Simulation summary

Task: estimate the DFT (r2SCAN) result for Ni8PtPdCo2 [C2/m].
Answer: mean atomic volume 11.5 Å3/atom

Task: estimate the optB86b-vdW result for NiPt2Ru3 [P4/mmm] (-0.75% biaxial strain parallel to (100)).
Answer: mean atomic volume 13.6 Å3/atom

Q: What does DFT (r2SCAN) give for MnIrZrMg [F-43m]?
A: The mean atomic volume is 17.1 Å3/atom.

Task: estimate the TM result for Mg2Na2Si2O7 [P-31m].
Answer: mean atomic volume 10.6 Å3/atom

Q: What does TM give for PdCu4La [F-43m]?
A: The mean atomic volume is 15.0 Å3/atom.

Task: estimate the DFT-PBEsol result for Ti2IrRhSb2 [P-4m2].
Answer: mean atomic volume 18.8 Å3/atom

Task: estimate the rVV10 result for NbMoS3Se [P3m1].
Answer: mean atomic volume 20.0 Å3/atom

Q: What does DFT-PBEsol give for NbW5Ta2 [I4/mmm]?
A: The mean atomic volume is 16.3 Å3/atom.

Task: estimate the r²SCAN+D3(BJ) result for GeIBr2 [C2/m] (P = 8 GPa).
Answer: mean atomic volume 27.0 Å3/atom

Q: What does PET-OMat-S (machine-learned potential) give for Cs2Se [Fm-3m]?
A: The mean atomic volume is 51.5 Å3/atom.

Q: What does HISS+SOC give for BiBa4AsO8 [Cmmm] (-1.5% strain applied along the [100] axis)?
A: The mean atomic volume is 16.3 Å3/atom.

Task: estimate the DFT (r2SCAN) result for ZnLaMg2P3 [P63/mmc].
Answer: mean atomic volume 22.7 Å3/atom

Task: estimate the DFT-PBEsol result for Ag2GeSeTe [P21/m].
Answer: mean atomic volume 22.9 Å3/atom

Q: What does DFT-PBEsol give for MnP-type PdSi [Pnma] (-3.6% biaxial strain in the (100) plane)?
A: The mean atomic volume is 14.1 Å3/atom.
As measured, unstrained PdSi (Pnma) has a volume of 14.65 Å³/atom (diffraction).

Q: What does Stillinger-Weber (force field) give for Cd6Se4TeS [Cm]?
A: The mean atomic volume is 28.2 Å3/atom.

Q: What does DFT-PBEsol give for ordered CdSe0.5Te0.5 [P3m1] (remark: doubtful: two programs disagree under PBEsol)?
A: The mean atomic volume is 31.2 Å3/atom.

Q: What does DFT (r2SCAN) give for GaInAsSb [Pmm2] (-3% strain applied along the [100] axis)?
A: The mean atomic volume is 28.2 Å3/atom.

Q: What does DFT (LDA) give for TiLaBN [P4/nmm] (remark: doubtful)?
A: The mean atomic volume is 14.4 Å3/atom.

Q: What does optB86b-vdW give for Al3WTa2 [R-3m]?
A: The mean atomic volume is 16.0 Å3/atom.

Task: estimate the MACE-MPA-0 (machine-learned potential) result for ordered In0.625Al0.375P [Cm].
Answer: mean atomic volume 24.2 Å3/atom

Task: estimate the hybrid DFT (HSE06) result for KCa2TaO5 [Immm].
Answer: mean atomic volume 14.4 Å3/atom

Task: estimate the hybrid DFT (HSE06) result for Co4PtNi [P6/mmm].
Answer: mean atomic volume 12.1 Å3/atom

Q: What does DFT-PBEsol give for Al2Ga5As4Sb3 [R3m] (-0.5% biaxial strain parallel to (10-10))?
A: The mean atomic volume is 25.1 Å3/atom.

Q: What does DFT (r2SCAN) give for GaNb [Cmcm]?
A: The mean atomic volume is 16.5 Å3/atom.